First-principles data

With BEEF-vdW, we obtain for Xe (P63/mmc) (at 1.5 GPa) a computed minimum direct energy gap of 6.489 eV. In experiments on Xe (solid, Fm-3m) at ambient pressure, the band gap is 9.3 eV (55 K). Calculations on ordered In<sub>0.5</sub>Al<sub>0.5</sub>Sb (#160) (under biaxial strain of +2% in the (0001) plane) with mBJ yield a computed minimum direct energy gap of 0.873 eV. Calculations on In<sub>4</sub>AlP<sub>3</sub>Sb<sub>2</sub> (#44) (P = 2 GPa) with HSE06 yield a computed minimum direct energy gap of 0.910 eV. With rev-vdW-DF2, we obtain for Sn<sub>2</sub>Mg<sub>2</sub>SeTe<sub>3</sub> (#156) a computed minimum direct energy gap of 0.424 eV. Calculations on SrCd<sub>2</sub>F<sub>6</sub> (#12) with HSE06 yield a computed minimum direct energy gap of 6.116 eV. With WC, we obtain for Pb<sub>2</sub>ZrSnO<sub>6</sub> (#25) (under biaxial strain of +2% in the (001) plane) a computed minimum direct energy gap of 2.431 eV. With optB88-vdW, we obtain for C<sub>31</sub>H<sub>19</sub>N<sub>3</sub> (#9) (under biaxial strain of -1% in the (001) plane) a computed minimum direct energy gap of 2.251 eV. Calculations on Ga2SeSTe (Cc) with B1WC yield a computed minimum direct energy gap of 2.844 eV and a median energy of optical excitations of 5.966 eV. Calculations on Ba<sub>3</sub>ZrTi<sub>2</sub>O<sub>9</sub> (#38) (under biaxial strain of +0.5% in the (001) plane) with AK13 yield a computed minimum direct energy gap of 2.631 eV. With HSE06, we obtain for RbTlIn2Cl4 (P2/m) a computed minimum direct energy gap of 2.721 eV. With evGW0@PBEsol, we obtain for Ga<sub>2</sub>Hf<sub>2</sub>O<sub>7</sub> (#12) a computed minimum direct energy gap of 4.665 eV. With HSE06+D3, we obtain for C<sub>2</sub>Cl<sub>16</sub>Si<sub>6</sub> (#2) (P = 4.5 GPa) a computed minimum direct energy gap of 5.821 eV. With LDA, we obtain for MgNa<sub>2</sub>SnS<sub>4</sub> (#82) (fixed MgNa<sub>2</sub>SnSe<sub>4</sub> cell) a computed minimum direct energy gap of 2.026 eV. With HSE06, we obtain for GaPO<sub>4</sub> (#88) (P = 6 GPa) a computed minimum direct energy gap of 6.443 eV. In experiments on GaPO4 (P3121) at ambient pressure, the band gap is 7.1 eV. Calculations on CsNaGeF<sub>6</sub> (#149) with PBE0 yield a computed minimum direct energy gap of 9.065 eV. Calculations on scheelite-type BaWO4 (I41/a) (+4.5% shear strain between [001] and [110]) with r2SCANh yield a computed minimum direct energy gap of 6.128 eV.